Calculated properties

| formula | space group | system | functional | remark | result | experiment |
|---|---|---|---|---|---|---|
| C2 Co1 Ni1 O6 | R$\bar{3}$, rhombohedral | -0.8% biaxial strain in the (10-10) plane | DFT-PBE | - | cell length c 14.84 Å; density 4.250 g/cc; ⟨d$_{NN}$⟩ 1.455 Å; shortest Ni–neighbor distance in the first coordination shell 2.076 Å; first-shell Ni bond distance (max.) 2.095 Å; lattice strain perpendicular to the (10$\bar{1}$0) planes 0.568 % | - |
| In2GaAlSe6 | - | sheet, +3% biaxial strain in its plane | DFT-PBEsol | - | calculated bandgap 1.1 eV | - |
| ordered Ba$_{0.5}$Sr$_{0.5}$Hf$_{0.5}$Ti$_{0.5}$O$_{3}$ | Pmmm, orthorhombic | +2% biaxial strain in the (100) plane, other dimensions held | DFT-PBEsol | - | ΔE vs. the undeformed cell 13.38 meV/atom; average of the two in-plane principal stresses (tension taken as positive) 7.750 GPa | - |
| Fe1 Se1 Te1 | Pmn2$_{1}$, orthorhombic | - | MACE-MPA-0 (machine-learned potential) | - | ΔH$_{f}$ -0.2 eV per atom | - |
| Cu1 Ru1 | P4/mmm, tetragonal | - | DFT-PBE | - | lowest optical-branch frequency at the BZ center (negative for an imaginary mode) 152.7 1/cm | - |
| ordered GaSe$_{0.5}$S$_{0.5}$ | P$\bar{6}$m2, hexagonal | - | PET-OMAD-S+D3(BJ) (machine-learned potential) | - | lowest optical-branch frequency at the BZ center (negative for an imaginary mode) 24.83 1/cm | - |
| Nb1 S6 Sr2 Ti1 | P4/mmm, tetragonal | - | SevenNet-0 (machine-learned potential) | - | elastic constant C$_{44}$ 14.81 GPa | - |
| B1 Si2 Ti6 | P$\bar{6}$2m, hexagonal | +0.8% biaxial strain in the (0001) plane | MACE-MPA-0 (machine-learned potential) | - | ΔE vs. the undeformed cell 1.483 meV/atom; average of the two in-plane principal stresses (tension taken as positive) 2.006 GPa | - |
| Pb2HfTiO6 | P4/mmm | - | DFT-PBE | without LO-TO splitting | maximum zone-center phonon frequency (no LO-TO splitting) 715 1/cm | - |
| wurtzite CdO | - | - | DFT-PBE | - | incompressibility 89 GPa | CdO (monteponite, Fm-3m): bulk modulus = 148 GPa (298 K, isothermal, K' fixed at 4) |
| BiTaF8 | Cmmm | at 1.5 GPa | PBE0@PBE | - | calculated bandgap 5.7 eV | - |
| MnP-type NiSi | - | at 6 GPa | SevenNet-l3i5 (machine-learned potential) | - | average volume per atom 12 Å³ per atom | NiSi (Pnma) at ambient pressure: volume = 12.09 Å³/atom (diffraction) |
| Au1 Te2 V1 | P$\bar{3}$m1, trigonal | - | PET-OMat-S (machine-learned potential) | not the ground state | ΔH$_{f}$ -0.1 eV per atom | - |
| Heusler Ru$_{2}$FeSn | - | - | DFT (LDA) | - | magnetization M 1.0 Bohr magnetons per atom | saturation moment per atom = 0.825 μB (Heusler, 77 K, in a field of 7 kOe) |
| wurtzite ZnSe | P6$_{3}$mc, hexagonal | +3% biaxial strain in the (0001) plane | GW (G₀W₀@PBE) | - | calculated direct gap E$_{g}$,dir 2.157 eV | unstrained ZnSe (wurtzite, P63mc): band gap = 2.8 eV |
| C1 Si5 | Cmc2$_{1}$, orthorhombic | - | GFN1-xTB (tight binding) | - | average volume per atom 19 Å³ per atom | - |